First-principles data

Within PBE, cubic Pt1 Sb2 [Pa-3] (in the unit cell of AuSb2) (remark: without LO-TO splitting) is found to have a highest Γ-point phonon frequency of 159 cm-1. In experiments on unstrained Pt1 Sb2 (Pa-3), the highest zone-centre phonon is 202 cm⁻¹ (single crystal, 295 K, far-infrared reflectivity).
trigonal Mo2 S1 Se3 [P-3m1] (P-3m1 ordered phase, 5% dissimilar pairs) was studied in PBE+D3(BJ), where its calculated bandgap equals 0.42 eV.
Within PBE, Sc3LaB [Pm-3m] is found to have an average DOS within approximately ±0.2 eV of the Fermi level of 1.402 states/eV per atom.
Within PBEsol, cubic perovskite SrRuO3 is found to have a lattice constant a of 3.907 angstrom, a calculated density of 6.590 g/cc and a nearest-neighbor distance averaged over all atoms of 2.115 angstrom. As measured, SrRuO3 (orthorhombic perovskite, Pnma) has a density of 6518 kg/m³.
Within r2SCAN, rhombohedral Ga2 In1 O6 Sc1 [R3] ((0001) in-plane biaxial strain of -0.75%) is found to have an average electron effective mass of 0.31 m_0.
tetragonal Al1 O12 Pb4 Ru1 Ta2 [I4/mmm] was studied in PBEsol, where its net magnetic moment μ equals 0.05 μB per atom.
Within LDA, Pd3Ni3GeSi2 [Pm] (+3% uniaxial strain along [100]) is found to have an average DOS within approximately ±0.2 eV of the Fermi level of 0.249 states/eV per atom.
Within PBEsol, monoclinic H1 Na1 S1 [P2_1/m] (+1.8% shear deformation between [001] and [010]) is found to have a calculated bandgap of 3.13 eV.
monoclinic Cd2 Cl6 Zn1 [C2/m] ((010) in-plane biaxial strain of +1.6%) was studied in PBE+D3(BJ) (remark: doubtful), where its orientationally averaged effective hole mass (harmonic average) equals 2.338 m_0.
Within PBEsol, cubic Bi1 Cu3 [Fm-3m] is found to have a lowest optical phonon frequency at Γ (imaginary shown as negative) of 74.51 cm-1.
Cu3Al2 [C2/m] was studied in PBEsol, where its V/N equals 12.7 Å3/atom.
trigonal C3 Si1 [P3m1] (+1.2% shear deformation between [0001] and [1-100]) was studied in GW (G₀W₀@PBE), where its calculated min. direct gap equals 4.537 eV.
rhombohedral Mg3 O6 W1 [R-3] was studied in PET-MAD-S 1.6+D3(BJ) (machine-learned potential) (remark: without LO-TO splitting), where its highest Γ-point phonon frequency equals 867 cm-1.
NaLiNb2O6 [R3] (+0.5% biaxial strain in the (10-10) plane) was studied in PBE, where its E_strain equals 0.216 meV per atom and its ⟨σ∥⟩ (tension positive) equals 0.879 GPa.
Within r2SCAN, tetragonal Nb1 Sb2 Ta5 [P-4m2] ((001) in-plane biaxial strain of +2%) is found to have a (001) out-of-plane strain of -1.063 %.
RbLaIrO4 [I4mm] was studied in rSCAN (remark: doubtful: it includes the strain energy of another functional's geometry), where its E_f equals -1.99 eV/atom.
Within r²SCAN+rVV10, 3R-MoS2 [R3m] (+2.4% uniaxial strain along [11-20]) is found to have a V/N of 18.2 Å3/atom. In the lab, unstrained MoS2 (R3m) shows a volume of 17.61 Å³/atom (diffraction).
orthorhombic Nb1 Si8 Ta1 W2 [Cmm2] (Cmm2 ordered phase, 25% dissimilar pairs) was studied in PBEsol, where its V/N equals 13.9 Å3/atom.
Within PBEsol, rhombohedral Ge1 Mg1 O3 [R32] is found to have a calculated density of 4.966 g/cc, a nearest-neighbor distance averaged over all atoms of 1.933 angstrom, a lattice constant a of 5.012 angstrom, a cell length c of 13.37 angstrom and an average distance from the Ge site to its 6 nearest neighbors of 1.928 angstrom. In the lab, Ge1 Mg1 O3 (ilmenite, R-3) shows a density of 4.97 g/cm³.
Pb2TiSnO6 [P4/mmm] (at 8 GPa) was studied in PBEsol, where its lattice constant a equals 5.569 angstrom, its cell length c equals 3.958 angstrom, its calculated density equals 9.157 g/cc, its nearest-neighbor distance averaged over all atoms equals 2.110 angstrom, its distance from oxygen to the closest atom in its first coordination shell equals 1.918 angstrom and its first-shell O bond distance (max.) equals 2.020 angstrom.
Within PBEsol, orthorhombic B2 Ru1 [Pmmn] ((001) in-plane biaxial strain of +0.8%) is found to have a V/N of 9.0 Å3/atom. Experimentally, unstrained B2 Ru1 (Pmmn) has a volume of 8.97 Å³/atom (diffraction).
RuSi [Fm-3m] was studied in MACE-MPA-0 (machine-learned potential), where its E_f equals 0.00 eV/atom. As measured, RuSi (phase not stated) has a formation enthalpy of -67 kJ/mol (298 K).
Mn3Cu3SbP2 [P-6] was studied in MACE-MPA-0 (machine-learned potential) (remark: not the ground state), where its GH equals 27.35 GPa, its Young's modulus E in the Hill approximation equals 72.46 GPa, its elastic stiffness constant C11 equals 112.9 GPa, its elastic stiffness constant C12 equals 62.92 GPa, its elastic stiffness constant C13 equals 40.23 GPa and its elastic stiffness constant C33 equals 109.7 GPa.
tetragonal Al1 Ga2 La1 S6 [P4/mmm] was studied in PBEsol, where its E_f equals -0.56 eV/atom.
Within CHGNet 0.3.0 (machine-learned potential), hexagonal-diamond Ge [P63/mmc] is found to have a V/N of 23.9 Å3/atom. Measurements on Ge (Fd-3m) find a volume of 22.63 Å³/atom (diffraction).
Within PBE, trigonal Cd1 Pb4 Sn1 Te6 [P-3m1] is found to have a lattice constant a of 4.574 angstrom, a cell length c of 22.39 angstrom, a calculated density of 7.473 g/cc and a nearest-neighbor distance averaged over all atoms of 3.210 angstrom.
hexagonal Hg2 La1 [P6/mmm] was studied in PBE, where its V/N equals 27.0 Å3/atom. In experiments on Hg2 La1 (P6/mmm), the volume is 25.83 Å³/atom (diffraction).
Within PET-OMat-S (machine-learned potential), tetragonal Fe1 Mn1 Ni6 [P4/mmm] (under biaxial strain of +1.5% in the (100) plane, other dimensions fixed) is found to have an E_strain of 5.929 meV per atom and a ⟨σ∥⟩ (tension positive) of 5.535 GPa.
Within PBE, orthorhombic Ge1 N2 Sn1 [Ima2] ((001) in-plane biaxial strain of -0.5%) is found to have a lattice constant a of 5.679 angstrom, a lattice constant b of 7.772 angstrom, a cell length c of 5.165 angstrom, a calculated density of 6.391 g/cc, a nearest-neighbor distance averaged over all atoms of 1.973 angstrom and a distance from germanium to the closest atom in its first coordination shell of 1.846 angstrom.
monoclinic Al1 B5 N6 [Cm] was studied in GLLB-SC, where its calculated bandgap equals 7.31 eV.
Within PBE, Pb2ZrNbO6 [Fm-3m] (remark: doubtful: it includes the strain energy of another functional's geometry) is found to have an E_f of -2.18 eV/atom.
Within PBE, cubic perovskite YAlO3 is found to have a K0 of 201 GPa. As measured, YAlO3 (Pnma) has a bulk modulus of 192 GPa.